DFT results

crystal & space group & case & method & remark & result & experiment \\
\hline
ZrNb5N6 & Cmmm & at 12 GPa & TPSS & - & electronic DOS in a window of about ±0.4 eV centered on the Fermi energy 0.422 states/eV per atom & - \\
rock-salt ZnO & - & - & DFT (LDA) & - & volume per atom 9.3 Å3/atom & ZnO (P63mc): volume = 11.90 Å³/atom (293 K, diffraction) \\
CdZn$_5$S$_6$ & No. 156 & - & PBE+D3 & - & volume per atom 20.5 Å3/atom & - \\
Al$_4$C$_2$TeSe & No. 160 & - & PET-OMAD-S (machine-learned potential) & - & volume per atom 17.8 Å3/atom & - \\
ThOs2B2 & Fddd & +1% biaxial strain in the (010) plane & DFT-r2SCAN & - & min. optical phonon freq. at Γ (imag. as negative) 61.98 cm-1 & - \\
GeNi$_3$Si$_4$ & No. 146 & - & MACE-MPA-0 (machine-learned potential) & - & ΔH$_f$ -0.03 eV atom⁻¹ & - \\
Fe$_3$CoB$_4$ & No. 6 & -1.5% uniaxial strain along [010] & RPBE & - & electronic DOS in a window of about ±0.2 eV centered on the Fermi energy 0.668 states/eV per atom; near-E$_F$ spin polarization -65.33 %; maximum site-projected spin moment 1.374 μ_B & - \\
PbAl$_2$ZrO$_6$ & No. 123 & - & DFT-PBEsol & - & a-axis length 3.688 Å; unit cell dimension c 7.452 Å; ρ$_{calc}$ 7.345 g cm⁻³; average distance from each atom to its closest neighbor 1.985 Å & - \\
Sn$_3$PbO$_4$ & - & free-standing 2D crystal, -0.8% uniaxial strain in its plane, at right angles to a shortest lattice vector & HSE06@PBE & - & calculated band-gap energy 3.64 eV & - \\
2H-SiC & No. 186 & started as wurtzite & WC & - & isotropic shear modulus μ (Hill approximation) 186.8 GPa; Hill Young's modulus E$_H$ 436.4 GPa; elastic stiffness coefficient c$_{11}$ 500.5 GPa; elastic stiffness coefficient c$_{12}$ 107.3 GPa; elastic stiffness coefficient c$_{13}$ 52.48 GPa & SiC (phase not stated): shear modulus = 187 GPa (ceramic); SiC (α, P63mc): Young's modulus = 414 GPa (ceramic) \\
PbZnO$_2$ & No. 51 & - & rVV10 & doubtful & directional harmonic mean hole mass ⟨1/m$_h$*⟩⁻¹ 0.959 m_0 & - \\
In$_4$NAs$_3$ & No. 160 & +1.2% biaxial strain in the (10-10) plane & DFT-PBE & - & electronic DOS in a window of about ±0.2 eV centered on the Fermi energy 0.104 states/eV per atom & - \\
ScSbSe2Te & - & sheet & DFT-PBEsol & doubtful & electron affinity (EA) 4.86 eV & - \\
beta-SnSe & No. 63 & -1% uniaxial strain along [100] & DFT (LDA) & doubtful: the gap is so narrow that the bands may be crossed or inverted & calculated lowest direct bandgap 0.466 eV & unstrained SnSe (orthorhombic (GeS-type, Pnma)): smallest direct gap = 1.07 eV (single crystal, 20 K, photoreflectance) \\
LaGd$_3$O$_6$ & No. 156 & - & r2SCAN+rVV10 & - & maximum site-projected spin moment 6.856 μ_B & - \\
A-type La$_2$O$_3$ & - & +1.6% biaxial strain in the (0001) plane & DFT-r2SCAN & - & m$_e$* 1.22 m_0 & - \\
double perovskite Ca$_2$TiSiO$_6$ & - & -1.2% uniaxial strain along [001] & PET-OMat-S (machine-learned potential) & - & energy difference ΔE with respect to the unstrained lattice 1.349 meV atom⁻¹; stress along the uniaxial loading direction (positive for tension) -3.464 GPa & - \\
hexagonal K$_3$Sb & - & +2% biaxial strain in the (0001) plane & DFT-PBEsol & without LO-TO splitting & ω$_{max}$(Γ) 132 cm-1 & - \\
BaCaTi2O6 & Fm-3m & - & DFT-r2SCAN & - & volume per atom 12.1 Å3/atom & - \\
Mg$_2$GeSiN$_4$ & No. 4 & - & r2SCAN+rVV10 & - & directional harmonic mean hole mass ⟨1/m$_h$*⟩⁻¹ 1.601 m_0 & - \\
ordered W$_{0.5}$Mo$_{0.5}$N & No. 12 & +0.5% uniaxial strain along [010] & MACE-MPA-0 (machine-learned potential) & - & volume per atom 10.0 Å3/atom & - \\
Al3P2As & Pmm2 & - & GFN1-xTB (tight binding) & - & min. optical phonon freq. at Γ (imag. as negative) 63.33 cm-1 & - \\
MnZnFe$_4$O$_8$ & No. 216 & - & PBE+U & - & a-axis length 8.584 Å & - \\
BaCaSn$_2$O$_6$ & No. 123 & - & PBE0@PBE & - & calculated lowest direct bandgap 3.942 eV & - \\
Mg17Eu2Ir4 & I-42m & - & PBE+U & - & volume per atom 22.1 Å3/atom & - \\
Nb$_4$CN$_3$ & No. 156 & - & DFT (LDA) & - & volume per atom 10.6 Å3/atom & - \\
Pb3ZrTi2O9 & Pmm2 & +1% biaxial strain in the (001) plane & PET-MAD-S 1.6 (machine-learned potential) & - & energy difference ΔE with respect to the unstrained lattice 1.612 meV atom⁻¹; mean biaxial stress (tension positive) 1.960 GPa & - \\
CePdSn & No. 216 & - & DFT-r2SCAN & doubtful: the gap is so narrow that the bands may be inverted & m$_e$* 6.75 m_0 & - \\
Sc$_2$InAlN$_4$ & No. 47 & +1.5% biaxial strain in the (001) plane, other dimensions held & DFT-PBEsol & - & m$_e$* 0.26 m_0 & - \\
NiCu3Al4 & P4/mmm & - & PET-OMat-S (machine-learned potential) & - & bulk modulus B 127 GPa & - \\
ordered Zr$_{0.5}$Hf$_{0.5}$N & No. 187 & - & DFT-HSE06 & - & calculated band-gap energy 0.00 eV & - \\
HgBr$_2$ & - & free-standing 2D crystal & DFT (LDA) & - & ionization energy 6.98 eV & - \\